Task: estimate the WC result for TiS in P63/mmc.
Answer: average DOS within approximately ±0.2 eV of the Fermi level 0.594 states/eV per atom and mean Fermi velocity ⟨vF⟩ 2.764 10⁵ m/s

Q: What does DFT (PBE) give for WSiN₂ in P3m1, no. 156 (fixed WAlN₂ cell)?
A: The average DOS within approximately ±0.2 eV of the Fermi level is 0.103 states/eV per atom.

Task: estimate the PET-MAD-S 1.6 (machine-learned potential) result for antifluorite dilithium selenide.
Answer: volume 17.9 Å3/atom
Experimentally, Li2Se (Fm-3m) has a volume of 18.05 Å³/atom (diffraction).

Task: estimate the r2SCAN+D3(BJ) result for wurtzite boron monophosphide in P6₃mc, no. 186 (remark: without LO-TO splitting).
Answer: ω_max(Γ) 827 1/cm
Experiment gives BP (zinc blende, F-43m) a highest zone-centre phonon of 794 cm⁻¹ (300 K, Raman scattering).

Task: estimate the DFT-LDA result for RhAl₃ in Pm3̄m, no. 221 (remark: doubtful).
Answer: mean Fermi velocity ⟨vF⟩ 6.016 10⁵ m/s

Task: estimate the RPBE result for RuMo in R-3m.
Answer: average DOS within approximately ±0.2 eV of the Fermi level 1.063 states/eV per atom and mean Fermi velocity ⟨vF⟩ 5.394 10⁵ m/s

Task: estimate the DFT-LDA result for ZnGa₂ in Fm3̄m, no. 225 (remark: doubtful).
Answer: mean Fermi velocity ⟨vF⟩ 13.56 10⁵ m/s

Q: What does EAM (force field) give for TiCuAl₂ in R3m, no. 160?
A: The arithmetic mean of the Voigt and Reuss shear moduli is 31.05 GPa, the isotropic Young's modulus in the Voigt–Reuss–Hill (VRH) scheme is 82.81 GPa, the elastic stiffness coefficient c11 is 137.3 GPa, the elastic stiffness coefficient c12 is 68.16 GPa, the elastic stiffness coefficient c13 is 50.65 GPa and the elastic stiffness coefficient c33 is 134.3 GPa.